Simulation summary

| crystal | symmetry | system | theory | remark | result | measured |
|---|---|---|---|---|---|---|
| Au3BiO6 | Cmmm | fixed Cu3BiO6 cell | PBEsol | - | density of states N(E) averaged over approximately EF ± 0.2 eV 0.431 states/eV per atom | - |
| CsCl-type IrAl | - | +0.75% (111) biaxial strain | r2SCAN | doubtful | density of states N(E) averaged over approximately EF ± 0.2 eV 0.267 states/eV per atom; ⟨vF⟩ 4.509 10⁵ m/s | - |
| Ba2MnMoO6 | Fm-3m | at a pressure of 10 GPa | r2SCAN | - | density of states N(E) averaged over approximately EF ± 0.2 eV 0.238 states/eV per atom; near-EF spin polarization 14.89 %; largest single-site spin moment (m_max) 4.277 Bohr magnetons | Ba2MnMoO6 (Fm-3m) at ambient pressure: ordered moment = 3.87 μB (for Mn, 1.5 K, neutron powder diffraction) |
| NiLi2CuO4 | P2/m | - | PBEsol | - | density of states N(E) averaged over approximately EF ± 0.2 eV 0.534 states/eV per atom; near-EF spin polarization 2.67 %; largest single-site spin moment (m_max) 0.734 Bohr magnetons | - |
| SnSSe | R3m | on the lattice of WSSe | r2SCAN+D3(BJ) | - | density of states N(E) averaged over approximately EF ± 0.2 eV 0.372 states/eV per atom | - |
| Ti2NiLi5 | I4/mmm | fixed Ti2NiZn5 cell | r2SCAN-L | - | density of states N(E) averaged over approximately EF ± 0.2 eV 0.988 states/eV per atom | - |
| ZrSc2Pt3Hg3 | Amm2 | - | r2SCAN | - | density of states N(E) averaged over approximately EF ± 0.2 eV 0.718 states/eV per atom | - |
| Ag8Cu | C2/m | ε_biax = +4.5% in the (100) plane, all other strains zero | PBEsol | - | density of states N(E) averaged over approximately EF ± 0.2 eV 0.271 states/eV per atom; strain energy per atom 47.35 meV atom⁻¹; half-trace of the in-plane stress tensor (compression negative) 9.188 GPa | - |
| NbRuIr2 | P4/mmm | - | SCAN | - | density of states N(E) averaged over approximately EF ± 0.2 eV 0.601 states/eV per atom; ⟨vF⟩ 5.415 10⁵ m/s | - |
| InB4P3Sb2 | R3m | on the lattice of InB4P3As2 | LDA | - | density of states N(E) averaged over approximately EF ± 0.2 eV 0.193 states/eV per atom | - |
| B4PNSb2 | Pmm2 | - | r2SCAN | - | density of states N(E) averaged over approximately EF ± 0.2 eV 0.059 states/eV per atom | - |
| RhAg2Cu3 | P3m1 | - | PBEsol | - | density of states N(E) averaged over approximately EF ± 0.2 eV 0.633 states/eV per atom | - |